DFT results

According to DFT-HSE06, GaAlSeS [P3m1] has a computed widest gap near the Fermi level of 1.964 eV and a computed gap between filled and empty levels of 1.964 eV.
At the DFT-PBE level, Si2N2O [Cmc21] shows a computed widest gap near the Fermi level of 4.920 eV and a computed gap between filled and empty levels of 4.920 eV.
According to DFT-PBEsol, Pb2ZrTiO6 [P4mm] has a computed widest gap near the Fermi level of 1.797 eV and a computed gap between filled and empty levels of 1.797 eV.
According to LAK, KNaTiF6 [F-43m] has a computed widest gap near the Fermi level of 5.418 eV and a computed gap between filled and empty levels of 5.418 eV.
According to DFT-PBEsol, Mg substituting for In in Y2ScInN4 [I-4m2] (1 in 4) has a computed widest gap near the Fermi level of 0.700 eV and a computed gap between filled and empty levels of 0.000 eV.
At the TPSS level, an iodine-on-selenium substitution (ISe) in a sheet of ordered AlSe0.5S0.5 (substituted fraction x = 1/9) (remark: doubtful: the moment doesn't fit the electron count, so bands are partly filled on this k-mesh) shows a computed widest gap near the Fermi level of 1.960 eV and a computed gap between filled and empty levels of 0.000 eV.
At the DFT-PBEsol level, a neutral Mg-on-Zn antisite in MgZnO2 [R-3m] (28-atom cell) shows a computed widest gap near the Fermi level of 2.748 eV and a computed gap between filled and empty levels of 2.748 eV. Measurements on MgZnO2 (alloy, P63mc) find a band gap of 4.5 eV (film).
At the HSE06@PBE level, Ca2HfZrS6 [R3] shows a computed widest gap near the Fermi level of 2.704 eV and a computed gap between filled and empty levels of 2.704 eV.